Computed values

Q: What does hybrid DFT (HSE06) give for Rh5RuMoTa (Amm2, orthorhombic)?
A: The E_f is -0.5 eV atom⁻¹.

Task: estimate the MS-PBEl result for CoHf3Si3 (C2/m, monoclinic) (remark: doubtful: it includes the strain energy of another functional's geometry).
Answer: E_f -0.8 eV atom⁻¹

Task: estimate the PET-OMat-S (machine-learned potential) result for monoclinic CoSb2.
Answer: E_f -0.2 eV atom⁻¹
As measured, it has a formation enthalpy of -54 kJ/mol (298 K).

Task: estimate the MACE-MPA-0 (machine-learned potential) result for K3HSe2O8 (C2/m, monoclinic).
Answer: E_f -1.4 eV atom⁻¹

Task: estimate the hybrid DFT (HSE06) result for InBiO3 (R3c, rhombohedral).
Answer: E_f -1.4 eV atom⁻¹

Q: What does DFT (r2SCAN) give for ScCaSe2 (P4/nmm, tetragonal)?
A: The E_f is -2.0 eV atom⁻¹.

Task: estimate the AM05 result for Li2KSb (Pmmn, orthorhombic).
Answer: E_f -0.5 eV atom⁻¹

Task: estimate the r2SCAN+SOC result for PdRhScMg (F-43m, cubic).
Answer: E_f -0.9 eV atom⁻¹

Task: estimate the PET-MAD-S 1.6 (machine-learned potential) result for CdCaPH (P6_3mc, hexagonal).
Answer: E_f -0.7 eV atom⁻¹

Task: estimate the PET-MAD-S 1.6 (machine-learned potential) result for CsGeSbBr6 (P312, trigonal).
Answer: E_f -1.1 eV atom⁻¹

Q: What does DFT (LDA) give for CuUGe (P-6m2, hexagonal)?
A: The E_f is 0.0 eV atom⁻¹.

Q: What does BEEF-vdW give for Ga3Cs2 (I4/mmm, tetragonal) (remark: doubtful: it includes the strain energy of another functional's geometry)?
A: The E_f is -0.1 eV atom⁻¹.

Task: estimate the PET-OMat-S (machine-learned potential) result for Cu4Co3 (I4mm, tetragonal).
Answer: E_f 0.1 eV atom⁻¹

Task: estimate the DFT (r2SCAN) result for Cu5NiRu2 (P3m1, trigonal).
Answer: E_f 0.2 eV atom⁻¹

Q: What does AM05 give for Ta3HfSi2 (Fmm2, orthorhombic) (remark: doubtful: it includes the strain energy of another functional's geometry)?
A: The E_f is -0.7 eV atom⁻¹.

Q: What does vdW-DF-C09 give for Au2Ag3Pd5Mg2 (Cm, monoclinic) (remark: doubtful: it includes the strain energy of another functional's geometry)?
A: The E_f is -0.3 eV atom⁻¹.

Q: What does vdW-DF3-opt1 give for Y2Ge5 (Pmmn, orthorhombic) (remark: doubtful: it includes the strain energy of another functional's geometry)?
A: The E_f is -0.6 eV atom⁻¹.

Task: estimate the rSCAN result for ordered Sn0.25Ge0.25Si3.5C (Pm, monoclinic) (remark: doubtful: it includes the strain energy of another functional's geometry).
Answer: E_f 0.3 eV atom⁻¹

Task: estimate the SevenNet-l3i5 (machine-learned potential) result for ZnCa2N2 (I4/mmm, tetragonal).
Answer: E_f -0.7 eV atom⁻¹
Experimentally, it has a formation enthalpy of -379 kJ/mol, or -0.785 eV/atom (298 K, calorimetry).

Q: What does DFT (LDA) give for CuAl (P2_1/m, monoclinic) (remark: doubtful: it includes the strain energy of another functional's geometry)?
A: The E_f is -0.2 eV atom⁻¹.
Measurements on CuAl (C2/m) find a formation enthalpy of -9.8 kcal/mol (298 K).

Task: estimate the DFT (LDA) result for Pb5SnS3TeSe2 (Cm, monoclinic) (remark: doubtful: it includes the strain energy of another functional's geometry).
Answer: E_f -0.5 eV atom⁻¹

Q: What does DFT (r2SCAN) give for Rh3NbTi2 (P4/mmm, tetragonal)?
A: The E_f is -0.7 eV atom⁻¹.

Q: What does DFT-PBEsol give for SrNi2Zn3 (Cmcm)?
A: The E_f is -0.3 eV atom⁻¹.

Q: What does hybrid DFT (HSE06) give for InGaAs2 (Cmmm)?
A: The E_f is -0.3 eV atom⁻¹.

Q: What does PET-OMAD-S (machine-learned potential) give for ordered AlP0.4As0.4Sb0.2 (Cm, monoclinic)?
A: The E_f is -0.4 eV atom⁻¹.

Task: estimate the PET-OMat-S (machine-learned potential) result for Au3CuAg10 (Pm, monoclinic).
Answer: E_f 0.0 eV atom⁻¹

Task: estimate the DFT-PBEsol result for AgInSe2 (P21).
Answer: E_f -0.3 eV atom⁻¹
In the lab, AgInSe2 (I-42d) shows a formation enthalpy of -241.8 kJ/mol.

Task: estimate the BEEF-vdW result for PdIr4Sc5 (P4/mmm, tetragonal) (remark: doubtful: it includes the strain energy of another functional's geometry).
Answer: E_f -1.0 eV atom⁻¹

Q: What does WC give for Ti2VGe6 (C222) (remark: doubtful: it includes the strain energy of another functional's geometry)?
A: The E_f is -0.4 eV atom⁻¹.

Task: estimate the r2SCAN+rVV10+SOC result for a sheet of CdHgAsBr (Pmma) (1 layer) (remark: doubtful: it includes the strain energy of another functional's geometry).
Answer: E_f -0.4 eV atom⁻¹

Task: estimate the r2SCAN+D3(BJ)-ATM result for KSrRhH6 (F-43m).
Answer: E_f -0.6 eV atom⁻¹

Q: What does PBEsol+D3(BJ) give for Li9SbAs2 (Immm, orthorhombic)?
A: The E_f is -0.7 eV atom⁻¹.